Simulation summary

In experiments on undoped Al2O3 (phase not stated), the band gap is 8.8 eV. We ran HSE06 on aluminum-site tellurium (TeAl) in Rh2O3(II)-type Al$_2$O$_3$ (site fraction 1/16) and found that its calculated widest gap near the Fermi level is 2.395 eV, its calculated gap between filled and empty levels is 1.870 eV, its net spin moment of the cell is 1 μB and its largest spin moment on one atom is 0.214 μB.

When a (010)-oriented surface of TiTa$_2$Mo (space group No. 71) (4.6 Å thick film) is calculated with LDA, the work function is 4.75 eV.

We ran HSE06 on a neutral vacant sulfur site (VS) (site 2 of 2) in Cd$_5$S$_3$Se$_2$ (space group No. 5) (supercell size: 30 atoms) and found that its mean outward shift of the defect site's first shell of neighbours is -0.242 Å and its largest shift of a host atom is 0.582 Å.

When MoO$_2$ (space group No. 225) is calculated with TASK, the net moment is 0.67 μB per atom.

When InAl3P2As2 (space group Cm) is calculated with mTASK, the calculated smallest direct gap is 2.984 eV.

We ran HSE12s on yttrium-site tantalum (TaY) in MgLa$_2$Y (space group No. 99) (site fraction 1/8) (remark: doubtful: the cells may differ in a second way, such as a distortion that only some of them made, so their differences needn't come from the stated change) and found that its density of states within about 0.4 eV of the Fermi level is 1.078 states/eV per atom.

When NaSrBO$_3$ (space group No. 12) is calculated with SevenNet-l3i5 (machine-learned potential), the shear modulus (Hill average) is 31.93 GPa, the Young's modulus (Hill average) is 83.48 GPa, the highest zone-centre vibration of the computed cell is 1213 cm⁻¹, the Poisson's ratio (Hill average) is 0.307, the longitudinal speed of sound in a polycrystal is 5.565 km/s and the transverse speed of sound in a polycrystal is 2.935 km/s.

When a (001)-oriented surface of CaBi$_2$O$_4$ (space group No. 12) (6.1 Å thick film) is calculated with GW (G0W0@r²SCAN), the calculated band gap is 4.30 eV.

We ran r2SCAN on a neutral H interstitial in Mg2TaPd9 (space group P4/mmm) (24-atom cell) and found that its largest shift of a host atom is 0.017 Å.

We ran PBEsol on a (100)-oriented surface of Sc$_4$Ru$_3$Fe (space group No. 139) (8.9 Å thick film) and found that its density of states within about 0.2 eV of the Fermi level is 1.119 states/eV per atom and its largest spin moment on one atom is 2.402 μB.

We ran SevenNet-0 (machine-learned potential) on ZrNbO$_4$ (space group No. 109) and found that its elastic constant C44 is 57.08 GPa, its Poisson's ratio (Hill average) is 0.364, its longitudinal speed of sound in a polycrystal is 7.213 km/s, its transverse speed of sound in a polycrystal is 3.337 km/s and its elastic Debye temperature is 477.8 K.

When CdBeHg$_2$Te$_4$ (space group No. 121) is calculated with PBEsol, the hole mass (harmonic mean over directions) is 0.089 m_e, the shear modulus (Hill average) is 18.25 GPa, the Young's modulus (Hill average) is 48.35 GPa, the elastic constant C11 is 62.21 GPa, the elastic constant C12 is 38.61 GPa and the elastic constant C13 is 38.17 GPa.

Experiment gives LaCo2As2 (I4/mmm) a net moment of 0.176 μB/atom (with 1.98 Co atoms per formula unit, at 10 K, from the magnetisation in a field, on a polycrystal). We ran WC on LaCo$_2$As$_2$ (space group No. 139) and found that its net moment is 0.34 μB per atom.

We ran PBEsol on a (10$\bar{1}$1)-oriented surface of Rh$_4$Co (space group No. 166) (6.9 Å thick film) and found that its surface energy is 2.76 J/m².

When germanium-site antimony (SbGe) in Ta$_6$AlGe (space group No. 200) (site fraction 1/4) is calculated with r2SCAN, the lattice constant a is 5.181 Å, the mean distance from the doped site to its 12 nearest neighbours is 2.958 Å and the change in volume per atom is 1.071 %.

We ran PBEsol on a (110)-oriented surface of ScNbCo$_2$ (space group No. 123) (6.4 Å thick film) and found that its surface energy is 1.77 J/m².